| compound | space group | system | method | remark | result | observed |
|---|---|---|---|---|---|---|
| TiTaNb2Co8 | P3m1 | Pt substituting for Co (site 4 of 4), 1 in 24 | r2SCAN+rVV10 | doubtful | density of states N(E) averaged over approximately EF ± 0.4 eV 1.190 states/eV per atom; degree of spin polarisation around EF -19.19 %; total magnetization of the cell 35.37 μB; largest local magnetic moment (spin contribution) 1.796 μB | - |
| La-Zn-Ga compound La2Zn7Ga | P-4m2 | neutral zinc vacancy defect (site 2 of 5), 30-atom simulation cell, with respect to the elemental phases | PBEsol | - | formation energy E_f 1.1 eV | - |
| Se2Si | P-4m2 | - | LDA | - | calculated energy band gap 0.8 eV | Se2Si (phase not stated): band gap 2.4 eV |
| Y3Zr3TaN8 | R-3m | neutral Zr vacancy, 30-atom cell | r2SCAN+rVV10 | - | density of states N(E) averaged over approximately EF ± 0.4 eV 0.099 states/eV per atom | - |
| ZrTiPt2Si2 (zirconium titanium platinum silicide) | Pmc2_1 | - | r2SCAN | - | E_f -1.1 eV/atom | - |
| D022 NbAl3 | I4/mmm | Bi substituting for Al (site 1 of 2), 1 in 27 | HSE06 | - | density of states N(E) averaged over approximately EF ± 0.4 eV 0.192 states/eV per atom | - |
| Ru2ZnO6 (ruthenium zinc oxide) | P4_2/mnm | (001) face, thickness t = 9.1 Å | HSE06 | doubtful: it includes the strain energy of another functional's geometry | surface energy γ 0.3 J/m² | - |
| AgCd2AlO4 (silver cadmium aluminum oxide) | I-42m | (100) face, thickness t = 10.1 Å | r2SCAN | - | ionization potential (IP) 6.7 eV | - |
| Cr3Si | Pm-3n | In substituting for Si, 1 in 8 | r2SCAN | - | lattice constant a 4.509 Å; doped-site bond distance d_avg, averaged over the 12 nearest neighbours 2.617 Å; per-atom volume change ΔV/V0 2.491 % | - |
| In2PbF4 (indium lead fluoride) | I4/mmm | 2D sheet, 3L | rVV10 | - | CBM depth below vacuum 3.5 eV | - |
| P3Se2TeY6 | P-1 | arsenic substitutional on phosphorus (site 2 of 2), 1/9 substitution | MS0 | - | density of states N(E) averaged over approximately EF ± 0.4 eV 0.314 states/eV per atom | - |
| orthorhombic BaS3V | - | - | HSE06 | - | net magnetization 0.2 μB/atom | - |
| Fe-Pt-Ni compound Fe6PtNi2 | C2/m | (100) face, thickness t = 10.5 Å | HSE06 | - | density of states N(E) averaged over approximately EF ± 0.2 eV 0.256 states/eV per atom; degree of spin polarisation around EF -17.88 %; largest local magnetic moment (spin contribution) 3.413 μB | - |
| S5Se2TeZr4 | Cm | - | r2SCAN+D3(BJ) | - | bulk elastic modulus 33 GPa | - |
| MoS2Se2Ta | P2/m | 2D sheet, 2L | HSEsol | - | calculated energy band gap 0.0 eV | - |
| Sc5As4Se | I4/m | neutral Sc vacancy (next to 4 As and 2 Se), 30-atom cell, from the pure elements | r2SCAN | - | formation energy E_f 3.7 eV | - |
| Cl2OPt2 | I4_1/amd | - | PBEsol | - | hole effective mass (harmonic mean over directions) 1.544 m_e | - |
| Hf-Rh-Ni-Ga compound Hf3Rh2NiGa3 | P31m | - | r2SCAN | - | density of states N(E) averaged over approximately EF ± 0.4 eV 0.462 states/eV per atom | - |
| Sc-Hf-Ni compound ScHfNi | - | slab model of the (001) surface, thickness: approx. 8 Å, indexing: ordered cell, substitution: Ti for outermost Sc | PBEsol | - | net magnetization 0.2 μB/atom | - |
| Rb2NaRhBr6 | P-3m1 | - | HSE06 | - | cell volume per atom 35 Å³/atom | - |
| Cr-Ni compound CrNi4 | I4/m | (110) face, thickness t = 3.9 Å | MEAM (force field) | - | surface energy γ 2.2 J/m² | - |
| Pd-In compound PdIn2 | Fm-3m | (111) face, thickness t = 7.3 Å | HSE06 | doubtful | work function Φ 4.1 eV | - |
| LiCdInSe3 (lithium cadmium indium selenide) | P1 | - | r2SCAN+D4 | - | calculated energy band gap 1.6 eV | - |
| Tl2ZnF4 (thallium zinc fluoride) | I4/mmm | - | PET-MAD-S 1.6 (machine-learned potential) | - | cell volume per atom 17 Å³/atom | - |
| TaNb5C3 | R3 | neutral Nb vacancy (site 3 of 3), 36-atom cell, from the pure elements | r2SCAN+SOC | doubtful: it includes the strain energy of another functional's geometry | formation energy E_f 5.2 eV | - |
| alpha-As2Te3 | C2/m | vanadium substitutional on arsenic (6-fold site), 1/12 substitution | rVV10 | - | energy of substitution -0.4 eV | - |
| LiO4PZn | I-4 | - | HSE06 | - | cell volume per atom 12 Å³/atom | LiO4PZn (Cc): volume 11.97 Å³/atom (diffraction) |
| V2Sn3S10 | C2/m | sheet, 2 layers | rVV10 | - | energy of cleavage 0.4 J/m² | - |
| BaFe2Si2 (barium iron silicide) | I4/mmm | (101) face, thickness t = 15.2 Å | LDA | - | density of states N(E) averaged over approximately EF ± 0.2 eV 0.927 states/eV per atom; degree of spin polarisation around EF -35.05 %; largest local magnetic moment (spin contribution) 1.944 μB | - |
| La8NP3S3 | R-3m | selenium substitutional on sulfur, 1/6 substitution | r2SCAN | - | lattice constant a 8.412 Å; unit-cell parameter c 20.37 Å; doped-site bond distance d_avg, averaged over the 6 nearest neighbours 3.037 Å; per-atom volume change ΔV/V0 0.836 % | - |
| Co-Ni-Al compound CoNiAl6 | R3m | (11-20) face, thickness t = 5.5 Å | PBEsol | - | density of states N(E) averaged over approximately EF ± 0.2 eV 0.730 states/eV per atom; degree of spin polarisation around EF -34.61 %; largest local magnetic moment (spin contribution) 1.612 μB | - |
| K-Zn-Pb-Sn compound K4Zn2PbSn | Amm2 | - | HSE12s | - | calculated energy band gap 0.5 eV | - |